Simulation summary

## HfBa2STe2Se (Immm, #71), +1.6% equibiaxial strain in (010)
DFT-HSE06 results
calculated E_g (direct): 0.885 eV
strain energy: 4.744 meV/atom
mean in-plane stress σ_∥ (positive = tensile): 1.480 GPa

## Cs2GeCl3Br (I4mm)
DD-PBE0 results
remark: doubtful: differences from other cells or methods may come from unequal k-meshes, smearings or other settings
calculated E_g (direct): 2.847 eV

## Cs3Bi (tricesium bismuthide) (P63/mmc, #194)
DFT-r2SCAN results
remark: doubtful: the gap is so narrow that the bands may be crossed or inverted
calculated E_g (direct): 0.352 eV

## PbZn5Se4Te2 (P3m1)
r2SCAN+D3(BJ) results
calculated E_g (direct): 0.703 eV

## LaScAl2O6 (lanthanum scandium aluminum oxide) (Imm2, #44), +1.6% equibiaxial strain in (001)
DFT-PBEsol results
calculated E_g (direct): 3.756 eV

## ZrSnPtS6 (zirconium tin platinum sulfide) (P-31c, #163)
sX-LDA results
calculated E_g (direct): 1.806 eV

## intermetallic HfZr2Pt4Bi4 (I-42m, #121)
DFT-PBEsol results
remark: doubtful: the gap is so narrow that the bands may be crossed or inverted
calculated E_g (direct): 0.550 eV

## wolframite-type MgWO4 (P2/c), +1% biaxial strain in the (001) plane, other dimensions held
r2SCAN+rVV10 results
calculated E_g (direct): 3.784 eV
experiment: MgWO4 (P2/c): optical gap 4.17 eV (at an unstated temperature, by ultraviolet–visible spectroscopy, on a sample made by solid-state reaction)

## HgN4H8Cl2 (C2/m, #12)
DFT-HSE06 results
calculated E_g (direct): 4.603 eV
median optical transition energy E_med: 11.03 eV

## VSc2AsO8 (Amm2, #38), +2.25% equibiaxial strain in (001)
DFT-HSE06 results
calculated E_g (direct): 4.962 eV
median optical transition energy E_med: 9.533 eV
mean in-plane stress σ_∥ (positive = tensile): 4.112 GPa

## C7H8S (P21, #4), +3.6% biaxial strain in (010), no Poisson relaxation
EV93 results
calculated E_g (direct): 3.793 eV

## Na2SnF6 (sodium hexafluorostannate(IV)) (P-31m, #162)
WC+SOC results
calculated E_g (direct): 5.281 eV

## SrSn2Te3 (strontium tin telluride) (P-3m1, #164)
HSE12 results
calculated E_g (direct): 1.194 eV
hole eff. mass (directional harmonic avg.): 0.186 mₑ
Voigt–Reuss–Hill shear modulus: 25.62 GPa
Young's modulus E in the Hill approximation: 63.62 GPa
stiffness matrix element C11: 72.42 GPa
stiffness matrix element C12: 18.29 GPa

## Na3TaF8 (C2/c)
DFT-r2SCAN results
calculated E_g (direct): 5.605 eV

## Cu2SiSe3 (Cc, #9), -2.4% equibiaxial strain in (010)
N12-SX results
calculated E_g (direct): 1.642 eV

## Ca2Sr2SiGe (P-4m2)
DFT-HSE06 results
calculated E_g (direct): 0.873 eV

## alpha-cristobalite silicon(IV) oxide (P41212, #92), +1.5% [001]/[110] shear strain
DFT-HSE06 results
calculated E_g (direct): 7.411 eV
hole eff. mass (directional harmonic avg.): 1.665 mₑ
strain energy: 0.850 meV/atom
shear component of the stress tensor: 1.187 GPa
experiment: unstrained SiO2 (P42/mnm): optical gap 8.75 eV (single crystal, 290 K, optical absorption threshold)

## YAgSe2 (yttrium silver selenide) (C2/m, #12), -3% equibiaxial strain in (100)
TPSSh results
calculated E_g (direct): 2.107 eV

## S (elemental sulfur) (C2221, #20)
HSEsol results
calculated E_g (direct): 2.766 eV
hole eff. mass (directional harmonic avg.): 1.063 mₑ

## Hg3Zn4Te7 (mercury zinc telluride) (R3m, #160), ordered R3m structure with 43% unlike-atom pairs
DFT-HSE06 results
calculated E_g (direct): 0.898 eV

## Cd2Pb4Se3Te3 (Cm, #8), under 1.5 GPa pressure
DFT-HSE06 results
calculated E_g (direct): 1.181 eV

## chalcopyrite AgAlS2 (I-42d), -1% biaxial strain in the (100) plane
B1WC results
calculated E_g (direct): 3.057 eV
experiment: unstrained AgAlS2 (chalcopyrite, I-42d): band gap 3.13 eV

## hcp Ar (P63/mmc), at 2 GPa
HISS results
calculated E_g (direct): 11.53 eV
hole eff. mass (directional harmonic avg.): 2.133 mₑ
experiment: Ar (solid, Fm-3m) at ambient pressure: band gap 14.16 eV

## MgBeZn2Te4 (magnesium beryllium zinc telluride) (P3m1, #156)
DFT-HSE06 results
calculated E_g (direct): 2.591 eV
hole eff. mass (directional harmonic avg.): 0.356 mₑ